Task: estimate the DFT-LDA result for Na3Sn2ClF6 in R-3c.
Answer: unit-cell edge length a 5.551 Å and lattice parameter c 41.652 Å
When Na3Sn2ClF6 (R-3c) is measured, a = 5.741, c = 43.503 Å (296 K, X-ray diffraction).

Task: estimate the r2SCAN+D4 result for CsLaP4O12 in P21.
Answer: unit-cell edge length a 7.235 Å, lattice parameter b 9.298 Å, lattice parameter c 8.837 Å and β angle 99.32 degrees

Task: estimate the optB88-vdW result for kalininite (ZnCr2S4).
Answer: unit-cell edge length a 10.008 Å
Experimentally, it has a = 9.974 Å (kalininite).

Task: estimate the DFT-LDA result for FeSi-type RuGe.
Answer: unit-cell edge length a 4.798 Å
Experimentally, it has a = 4.847 Å (X-ray diffraction).

Task: estimate the revTPSS result for reedmergnerite (NaSi3BO8).
Answer: unit-cell edge length a 6.865 Å, lattice parameter b 7.252 Å, lattice parameter c 7.504 Å, lattice angle α 114.88 degrees, β angle 100.87 degrees and angle between the a and b axes 106.97 degrees
Experiment gives it a = 7.839, b = 12.373, c = 6.807 Å (triclinic feldspar, B ordered in T1o, single crystal, 300 K, C-1 setting, single-crystal X-ray diffraction, on the paper's own axes).

Task: estimate the BEEF-vdW result for β-MnS.
Answer: unit-cell edge length a 5.567 Å
As measured, MnS (F-43m) has a = 5.59 Å (B3).

Q: What does GGA-PBE give for Ba4B11O20F in Cmc2_1, orthorhombic?
A: The unit-cell edge length a is 19.067 Å, the lattice parameter b is 10.872 Å and the lattice parameter c is 8.743 Å.
Experimentally, it has a = 18.811, b = 10.715, c = 8.603 Å (296 K, diffraction, on the paper's own axes).

Task: estimate the BLYP result for monoclinic GeP in C2/m, monoclinic (remark: it relaxed far from the starting structure).
Answer: unit-cell edge length a 25.617 Å, lattice parameter b 3.734 Å, lattice parameter c 13.808 Å and β angle 131.40 degrees
Measurements on it find a = 15.14, b = 3.638, c = 9.19 Å (on the paper's own axes).

Q: What does SCAN give for ThRh3 in Pm-3m, cubic?
A: The unit-cell edge length a is 4.083 Å.
Experiment gives it a = 4.148 Å (L1_2).

Q: What does SCAN give for chalcopyrite CuAlSe2 in I-42d?
A: The unit-cell edge length a is 5.579 Å and the lattice parameter c is 11.032 Å.
Measurements on it find a = 5.617, c = 10.92 Å (chalcopyrite, 298 K).

Q: What does MS2 give for orthorhombic Ni2Si?
A: The unit-cell edge length a is 4.919 Å, the lattice parameter b is 3.691 Å and the lattice parameter c is 7.007 Å.
Experiment gives Ni2Si (Pnma) a = 4.99, b = 3.72, c = 7.03 Å (diffraction, on the paper's own axes).

Q: What does revPBE give for WTe2 in Pmn21 (remark: it relaxed far from the starting structure)?
A: The unit-cell edge length a is 3.526 Å, the lattice parameter b is 6.355 Å and the lattice parameter c is 21.253 Å.
When it is measured, a = 6.282, c = 14.07 Å (Td orthorhombic, 300 K, powder XRD, on the paper's own axes).